Q: What does HSEsol give for GaB3N2As2 in Pmm2, no. 25 (at 2 GPa)?
A: The calculated bandgap is 0.87 eV.

Task: estimate the LAK result for ordered In0.2Sc0.8N in R3m, no. 160.
Answer: calculated bandgap 2.44 eV

Task: estimate the PBEsol result for CdS in F-43m, no. 216 (in the CdSe lattice).
Answer: calculated bandgap 0.61 eV
Measurements on unstrained CdS (hexagonal (greenockite)) find a band gap of 2.42 eV (direct).

Task: estimate the PBE result for Ga6AlP7 in R3m, no. 160 (uniaxial [11-20] strain of +3%, laterally clamped).
Answer: calculated bandgap 1.30 eV

Q: What does HSE06@PBE give for CuPt-ordered InGaP2 in R3m (at 1.5 GPa)?
A: The calculated bandgap is 1.56 eV.
As measured, InGaP2 (CuPt-ordered, R3m) at ambient pressure has a band gap of 1.8 eV (298 K, spontaneously ordered sample, approximate value).

Task: estimate the optB88-vdW result for ordered Sn0.125Ge0.875 in Amm2, no. 38 (uniaxially strained by +1% along [100]).
Answer: calculated bandgap 0.00 eV
Experiment gives Sn0.125Ge0.875 (alloy, Fd-3m) a band gap of 0.46 eV (film, 295 K, photoluminescence peak).

Task: estimate the r2SCAN+D3(BJ)-ATM result for HfZrVN3 in P3m1, no. 156 (remark: doubtful).
Answer: calculated bandgap 0.00 eV

Q: What does GW (G₀W₀@PBE) give for SnSi5 in P31m?
A: The calculated bandgap is 0.68 eV.

Q: What does WC give for GaAlN2 in P3m1 (+1.6% biaxial strain in the (0001) plane)?
A: The calculated bandgap is 2.58 eV.

Task: estimate the r2SCANh result for Sr2TiPbO6 in I4/m, no. 87.
Answer: calculated bandgap 2.76 eV

Q: What does HSE06@PBE give for Hf3SnO8 in Amm2, no. 38?
A: The calculated bandgap is 4.83 eV.

Q: What does PBE give for a sheet of TiHfPTe2?
A: The calculated bandgap is 0.00 eV.

Q: What does HSE06 give for In2CO in P3m1, no. 156?
A: The calculated bandgap is 0.00 eV.

Task: estimate the LDA result for HgCr2S4 in Fd-3m, no. 227.
Answer: calculated bandgap 0.00 eV
In the lab, it shows an optical gap of 1.4 eV (optical absorption edge).

Q: What does r2SCAN0 give for ordered Si0.5Ge0.5 in P3m1, no. 156 (under biaxial strain of +1.5% in the (0001) plane)?
A: The calculated bandgap is 1.84 eV.
Measurements on Si0.5Ge0.5 (alloy, amorphous) find an optical gap of 1.43 eV (film, hydrogenated a-Si,Ge:H, about 50 at.% Ge, magnetron sputtered, Tauc plot).

Q: What does HSE06 give for anatase TiO2 in I4_1/amd, no. 141 (at 6 GPa)?
A: The calculated bandgap is 3.52 eV.
In experiments on TiO2 (anatase, I41/amd) at ambient pressure, the band gap is 3.2 eV (bulk).